antimony(III) fluoride (SbF₃) in Ama2, P = 2 GPa; evGW0@r2SCAN; calculated minimum direct band gap: 7.804 eV
W₂Zr₂S₇Se in P3m1; GFN1-xTB (tight binding) (remark: doubtful: it relaxed to a cell whose proportions differ from the given one's by over 8%); calculated minimum direct band gap: 0.432 eV
Cs₂ZrBr₅I in I4mm, +1.6% biaxial strain in (100), no Poisson relaxation; HLE17; calculated minimum direct band gap: 2.494 eV
NaLuO₂ in P6₃/mmc, P = 6 GPa; PBEsol; calculated minimum direct band gap: 3.719 eV
GeBi₂Te₄ in R3̄m, under uniaxial strain of -1.5% in the [0001] direction, other dimensions fixed; DD-PBE0+SOC (remark: doubtful: the gap is so narrow that the bands may be crossed or inverted); calculated minimum direct band gap: 0.114 eV [lab value: unstrained GeBi2Te4 (trigonal, R-3m): band gap = 0.19 eV]
CsKBrI in R3m; PBEsol+D3; calculated minimum direct band gap: 3.998 eV
Pb₂SrHf₂O₇ in I4/mmm; HISS+SOC; calculated minimum direct band gap: 3.684 eV
K₂PtS₂ in Immm; HSE12s+SOC; calculated minimum direct band gap: 3.166 eV
In₂TeSe in R3m; evGW@r2SCAN; calculated minimum direct band gap: 0.994 eV
Na2CdSe2 in P3m1, on the lattice of Na2CdS2; HSE06; calculated minimum direct band gap: 1.720 eV
Cd2Zn2Se3Te in Cm; r2SCAN+rVV10; calculated minimum direct band gap: 1.233 eV
Y₂Ag₂Se₃S in Cm, P = 2 GPa; r2SCAN0; calculated minimum direct band gap: 3.563 eV
orthorhombic calcium tin oxide; HSE06; calculated minimum direct band gap: 4.294 eV
Cs₂K₂Mg₄SbAs₃ in I4mm; r2SCANh; calculated minimum direct band gap: 1.922 eV
MgZn₅Te₆ in P3m1; EV93; calculated minimum direct band gap: 1.804 eV
InAl₂PAs₂ in I4̄m2, P = 1 GPa; LDA; calculated minimum direct band gap: 1.265 eV
wurtzite ZnO in P63mc, +1.6% biaxial strain in the (10-10) plane, other dimensions held; HSE06; calculated minimum direct band gap: 2.234 eV [lab value: unstrained ZnO (P63mc): band gap = 3.2 eV (bulk)]
wurtzite zinc(II) selenide in P6₃mc, -4.5% biaxial strain in (101̄0), no Poisson relaxation; PBEsol+D3(BJ); calculated minimum direct band gap: 1.754 eV [lab value: unstrained ZnSe (wurtzite, P63mc): band gap = 2.8 eV (300 K, direct)]
K₂AgSbO₄ in I4̄, -1% equibiaxial strain in (001); r2SCAN; calculated minimum direct band gap: 1.253 eV
InS in R-3m; HSE06; calculated minimum direct band gap: 1.643 eV [lab value: InS (orthorhombic, Pnnm): smallest direct gap = 2.58 eV (single crystal, 10 K, optical absorption)]
In₂Ga₂AlAs₅ in R3m; sX-LDA; calculated minimum direct band gap: 0.431 eV
γ-magnesium orthogermanate, -3% uniaxial deformation along [001]; QSGW; calculated minimum direct band gap: 7.538 eV [lab value: Mg2GeO4 (spinel, Fd-3m): optical gap = 5.1 eV (film, spectroscopic ellipsometry)]
RbC₂O₂ in C2/m, same cell size and shape as CsC₂O₂; HSE06; calculated minimum direct band gap: 4.401 eV
GaSeI in C2/m, on the lattice of AlSeI; HSE06+D3; calculated minimum direct band gap: 2.089 eV